First-principles data

Within DFT (r2SCAN), AuAgSb (P4/nmm) (remark: doubtful: it includes the strain energy of another functional's geometry) is found to have an E_f of 0.14 eV/atom. Within PET-OMat-S (machine-learned potential), 51R-silicon carbide is found to have an E_f of -0.26 eV/atom. In experiments on SiC (β, cubic, F-43m), the formation enthalpy is -65.3 kJ/mol (298 K). Ta5TiC3Si3 (Cm) was studied in DFT-PBE (remark: doubtful: it includes the strain energy of another functional's geometry), where its E_f equals -0.43 eV/atom. SnMoSSe3 (P3m1) was studied in PBE+D3(BJ), where its E_f equals -0.35 eV/atom. Within PET-OMat-S (machine-learned potential), SnGeSi (Imma) is found to have an E_f of 0.12 eV/atom. Within DFT-PBE, W2SSe3 (P3m1) (remark: doubtful: it includes the strain energy of another functional's geometry) is found to have an E_f of -0.59 eV/atom. VNiCdO4 (Cmcm) was studied in PBE+U, where its E_f equals -1.72 eV/atom. CuZn7C2 (P4/mmm) was studied in DFT-PBE (remark: doubtful: it includes the strain energy of another functional's geometry), where its E_f equals 0.59 eV/atom. Within PET-OMAD-S (machine-learned potential), BaAgAs (P63/mmc) is found to have an E_f of -0.77 eV/atom. Within PET-OMat-S (machine-learned potential), L12 Pt3Fe (remark: not the ground state) is found to have an E_f of -0.21 eV/atom. Experiment gives it a formation enthalpy of -82.78 kJ/mol, or -0.2145 eV/atom (high-temperature direct synthesis calorimetry). BiMgLi (P4/nmm) was studied in PBE+D3(BJ), where its E_f equals -0.41 eV/atom. ScGa2AlN4 (Pm) was studied in DFT-PBEsol (remark: doubtful: it includes the strain energy of another functional's geometry), where its E_f equals -1.01 eV/atom.